Ge3Sn2SeTe4 (space group Imm2), +2% biaxial strain in the (001) plane
functional: GGA-PBEsol
average volume per atom: 28.0 A^3/atom

Pb2NiBa (space group Cmcm), +0.5% strain applied along the [100] axis
functional: HSE03
average volume per atom: 28.3 A^3/atom

Ga5PSb4 (space group I-4), P = 3 GPa
functional: PET-OMAD-S (machine-learned potential)
average volume per atom: 25.2 A^3/atom

ZrGeO4 (space group R-3m)
functional: DFT-LDA
average volume per atom: 10.0 A^3/atom
measured: ZrGeO4 (I41/a): volume = 10.41 Å³/atom (diffraction)

Mg2CdSnSe4 (space group Pmm2)
functional: GGA-PBEsol
average volume per atom: 22.5 A^3/atom

WMoNbSSe5 (space group Cm), +3.6% equibiaxial strain in (001)
functional: rev-vdW-DF2
average volume per atom: 21.5 A^3/atom

OsCsBr6 (space group R-3m)
functional: HSE
average volume per atom: 39.2 A^3/atom

PdBa2S (space group R-3m)
functional: MACE-MPA-0 (machine-learned potential)
average volume per atom: 34.8 A^3/atom

Zn3As2 (space group R-3c)
functional: TM
average volume per atom: 17.8 A^3/atom
measured: Zn3As2 (Pn-3m): volume = 19.61 Å³/atom (diffraction)

CuPtBa2 (space group R3m), -2.25% equibiaxial strain in (0001)
functional: PET-OMat-S (machine-learned potential)
average volume per atom: 36.2 A^3/atom

Cu3SrBa2As3 (space group R32), +0.5% strain applied along the [11-20] axis
functional: GGA-PBEsol
average volume per atom: 23.4 A^3/atom

CCl4 (space group C2/c)
functional: PET-OMat-S+D3(BJ) (machine-learned potential)
average volume per atom: 25.6 A^3/atom

Zn5CaO6 (space group P3m1)
functional: BLYP
average volume per atom: 13.6 A^3/atom

CH3GeNO (space group Pnma), P = 2 GPa
functional: HSE06+D3
average volume per atom: 11.4 A^3/atom

orthorhombic Ni2Si, -2.25% equibiaxial strain in (100)
functional: GGA-PBEsol
average volume per atom: 10.5 A^3/atom
measured: unstrained Ni2Si (Pnma): volume = 10.92 Å³/atom (diffraction)

Ni6CoPd (space group Pmm2)
functional: MACE-MPA-0 (machine-learned potential)
average volume per atom: 11.5 A^3/atom